- rhombohedral Ti8C5 in #166, P = 12 GPa: DFT-PBE density of electronic states g(E) within roughly 0.4 eV on either side of the Fermi level 0.483 states/eV per atom
- orthorhombic Cu2InAl3 in #42: DFT-PBEsol theoretical band gap 0.0 eV
- W2S3Se in P3m1: PBE+D3(BJ) volume 18 A^3/atom
- trigonal WVS2Se2 in #156: DFT (LDA) net magnetic moment μ 0.1 μB/atom
- GaAl4PAs4 in R3m, -2% biaxial strain in the (0001) plane: DFT (r2SCAN) volume 22 A^3/atom
- rhombohedral Zn3InGaO6 in #160, +3% [0001] uniaxial strain: DFT-PBE (remark: doubtful: the differences between the cells may be largely numerical noise or rounding) electron effective mass 0.16 mₑ [experimental value: unstrained Zn3InGaO6 (R-3m): electron mass 0.2 m_e (Seebeck coefficient against carrier density)]
- rhombohedral Li2PtPdZn4 in #166, -2% [11-20] uniaxial strain: DFT (LDA) theoretical band gap 0.0 eV
- TaWN2 in Imm2: WC (remark: doubtful: it includes the strain energy of another functional's geometry) formation enthalpy -1.1 eV atom⁻¹
- monoclinic GaSbSeTe2 in #12: PBE+D3(BJ) avg. NN distance at the Ga site (6 neighbors) 2.840 Å
- monoclinic TaSnPt2Te8 in #10: r2SCAN+D3(BJ) volume 28 A^3/atom
- α-SnO, under biaxial strain of -1.2% in the (001) plane: r2SCAN+rVV10 density of electronic states g(E) within roughly 0.2 eV on either side of the Fermi level 0.042 states/eV per atom
- HfTiNb2N4 in P2/m, +2% uniaxial strain along [010], other dimensions held: DFT-PBEsol density of electronic states g(E) within roughly 0.2 eV on either side of the Fermi level 0.406 states/eV per atom, energy relative to the unstrained structure 6.388 meV per atom, uniaxial stress σ (positive in tension) 9.988 GPa
- Y3Sc2InN6 in Cm: DFT-PBEsol formation enthalpy -1.6 eV atom⁻¹
- LaMnCoGe2 in I-4m2: DFT-PBEsol (remark: not the ground state) theoretical band gap 0.0 eV
- tetragonal KMnP in #129: DFT-PBEsol (remark: not the ground state) net magnetic moment μ 0.6 μB/atom
- orthorhombic Ga4AlP5 in #44, under biaxial strain of -1.5% in the (010) plane: DFT-PBE cell length a 3.836 Å, lattice parameter b 19.63 Å, c-axis length 5.421 Å, crystal density 3.750 g cm⁻³, average nearest-neighbor distance 2.359 Å, min. Al–1NN distance 2.355 Å
- tetragonal YAlN2 in #123: DFT-PBEsol (remark: without LO-TO splitting) top zone-centre optical mode 608 cm^-1
- trigonal La2NAs in #156: PBE0 theoretical band gap 2.2 eV
- Ba2SrZr3O9 in Pmm2: DFT-PBE (remark: doubtful) harmonic average of the effective mass of holes over crystal directions 1.356 mₑ
- tetragonal Co3Ni3Cd2C2 in #99: DFT-PBE cell length a 3.848 Å, c-axis length 7.693 Å, crystal density 8.773 g cm⁻³, average nearest-neighbor distance 2.072 Å
- Ti2PtPdSi2 in Pmn21, +1.2% uniaxial strain along [001]: DFT (r2SCAN) longest Ti–X distance (X = first-shell neighbor) 3.369 Å, average transverse strain -0.356 %
- RuCoNi2B4 in Pm: SevenNet-l3i5 (machine-learned potential) softest optical mode frequency at q = 0 (negative if unstable) 116.3 cm^-1
- MgScLuO4 in I4mm: SevenNet-0 (machine-learned potential) formation enthalpy -3.0 eV atom⁻¹
- triclinic SnGeS3Se in #1, ε_biax = +3% in the (001) plane, all other strains zero: HSE06@PBE theoretical smallest valence-to-conduction band gap at the same k-point 2.939 eV
- monoclinic AgInSn in #8, under biaxial strain of -1% in the (010) plane: DFT-PBE (remark: doubtful) average Fermi velocity 10.23 10⁵ m/s, energy relative to the unstrained structure 1.142 meV per atom
- trigonal AgSbSeTe in #156: DFT-PBE volume 27 A^3/atom
- monoclinic In6GaAlN8 in #6, P = 9 GPa: DFT-PBE (remark: doubtful: the gap is so narrow that the bands may be inverted) electron effective mass 0.04 mₑ
- trigonal Rb2ZrF6 in #164: DFT-PBE crystal density 3.746 g cm⁻³, average nearest-neighbor distance 2.240 Å, cell length a 6.249 Å, c-axis length 4.931 Å, avg. NN distance at the Zr site (6 neighbors) 2.032 Å [experimental value: a = 6.16, c = 4.82 Å (X-ray diffraction)]
- rhombohedral PbHfO3 in #160: DFT (LDA) volume 14 A^3/atom [experimental value: PbHfO3 (Pbam): volume 14.12 Å³/atom (diffraction)]
- orthorhombic TaTiW2 in #47: DFT-PBEsol density of electronic states g(E) within roughly 0.2 eV on either side of the Fermi level 1.218 states/eV per atom, average Fermi velocity 4.526 10⁵ m/s, Voigt–Reuss–Hill shear modulus 70.48 GPa, E_VRH 192.8 GPa, Poisson's ratio (Hill) 0.368, longitudinal acoustic velocity (polycrystalline average) 4.684 km s⁻¹
- clinopyroxene CaCoSi2O6, +1% [010] uniaxial strain: DFT-PBEsol highest spin magnetic moment among all atomic sites 2.606 μ_B, energy relative to the unstrained structure 0.338 meV per atom, uniaxial stress σ (positive in tension) 1.242 GPa [experimental value: unstrained CaCoSi2O6 (C2/c): ordered moment 3.3 μB (for Co, neutron powder diffraction)]
- cubic perovskite SrTaO3 in #221: DFT-PBE density of electronic states g(E) within roughly 0.2 eV on either side of the Fermi level 0.231 states/eV per atom